formula & space group & system & theory & remark & result & experiment \\
\hline
Co2Ge & P-62m & - & DFT-HSE06 & doubtful: the cell isn't fully relaxed & enthalpy of formation -0.09 eV/atom & - \\
InNbCN & P-6m2 & - & rVV10 & - & D(E) averaged from about 0.2 eV below to about 0.2 eV above E_F 0.606 states/eV per atom & - \\
Ir3CuAl6 & P3m1 & - & MACE-MPA-0 (machine-learned potential) & - & elastic stiffness c44 74.91 GPa; VRH Poisson's ratio 0.281; longitudinal sound velocity v_l (polycrystalline) 5.554 km s⁻¹; shear sound speed (polycrystalline) 3.067 km s⁻¹; Debye characteristic temperature from elastic data 406.5 K & - \\
ZrSiS & P4/nmm & biaxially strained by -1% in the (110) plane & DFT-PBEsol & - & lowest ω_opt(Γ) (< 0 if imaginary) 132.2 cm⁻¹ & - \\
HfAl2F8 & C2/m & +2% biaxial strain in the (010) plane, other dimensions held & DD-PBE0 & - & calculated smallest valence-to-conduction band gap at the same k-point 5.878 eV & - \\
Zn2Cd2SSeTe2 & Amm2 & - & GLLB-SC & - & electron effective mass 0.12 m_0 & - \\
Nb2SbO7F & Cmmm & -1.5% biaxial strain in the (001) plane & SevenNet-l3i5 (machine-learned potential) & - & average volume per atom 12.2 Å³ per atom & - \\
Hf4FeCuP2 & Pm & +3% strain along [001], no Poisson relaxation & DFT-r2SCAN & - & average nearest-neighbour interatomic distance 2.488 Å; d_min(Hf–first shell) 2.588 Å; longest Hf bond length in the first coordination shell 3.073 Å & - \\
CdSiP2 chalcopyrite & - & uniaxial strain ∥ [110]: -0.8% & r2SCAN0+SOC & - & calculated smallest valence-to-conduction band gap at the same k-point 2.840 eV & unstrained CdSiP2 (I-42d): smallest direct gap = 2.71 eV (300 K, reflectance spectra) \\
LiAlSe2 & I-42d & uniaxial strain ∥ [100]: -1.6% & SCAN & - & electron effective mass 0.39 m_0 & - \\
Sr3MoO6 & C2/m & pressure: 10 GPa & DFT-HSE06 & - & calculated smallest valence-to-conduction band gap at the same k-point 4.040 eV; median energy of optical transitions 9.765 eV & - \\
TiAl2 & I41/amd & biaxially strained by +0.75% in the (001) plane & DFT-r2SCAN & - & a 3.979 Å; length of lattice vector c 24.04 Å; theoretical density 3.554 g cm⁻³; average nearest-neighbour interatomic distance 2.730 Å; d_min(Ti–first shell) 2.733 Å; longest Ti bond length in the first coordination shell 3.010 Å & unstrained TiAl2 (HfGa2 type, I41/amd): a = 3.976, c = 24.36 Å; unstrained TiAl2 (I41/amd): density = 3.512 g/cm³ (X-ray density) \\
BiInF6 & R-3 & - & PET-MAD-S 1.6 (machine-learned potential) & - & bulk modulus B 17 GPa & - \\
BaZnGa2Al & I-4m2 & - & DFT-r2SCAN & - & average volume per atom 22.1 Å³ per atom & - \\
Pb2MgSe3 & Immm & - & WC & doubtful: it includes the strain energy of another functional's geometry & enthalpy of formation -0.82 eV/atom & - \\
CoNi2Pd & P4/mmm & biaxially strained by -1% in the (001) plane & WC & - & D(E) averaged from about 0.2 eV below to about 0.2 eV above E_F 1.048 states/eV per atom; Fermi-surface average of v_F 3.318 10⁵ m/s; spin polarization ratio near the Fermi energy -65.51 %; maximum spin magnetic moment on a single atom 1.848 μ_B & - \\
Ba3SiSe & Imma & - & PBE0 & - & calculated band gap E_g 1.13 eV & - \\
AsS & P63/mmc & pressure: 4.5 GPa & HSE06+D3(BJ) & - & calculated band gap E_g 0.00 eV & AsS (realgar, P21/c) at ambient pressure: optical gap = 2.4 eV (photoconductivity) \\
MnIrCoAl & P4222 & - & DFT-r2SCAN & - & theoretical density 10.79 g cm⁻³; average nearest-neighbour interatomic distance 2.545 Å; a 5.895 Å; length of lattice vector c 5.899 Å & - \\
2H-ScCuO2 & P63/mmc & - & DFT-PBEsol & - & average volume per atom 12.5 Å³ per atom & volume = 12.78 Å³/atom (11 K, diffraction) \\
Y2Pt4PbGa & P-31m & - & SevenNet-l3i5 (machine-learned potential) & - & bulk modulus B 113 GPa & - \\
ZnCuAl4O8 & F-43m & pressure: 8 GPa & N12-SX & - & maximum spin magnetic moment on a single atom 0.643 μ_B & - \\
In5AlP4Sb2 & P3m1 & - & DFT-PBEsol & - & calculated band gap E_g 0.00 eV & - \\
Cr3Rh13 & Amm2 & - & DFT-r2SCAN & doubtful & net magnetization 0.28 Bohr magnetons per atom & - \\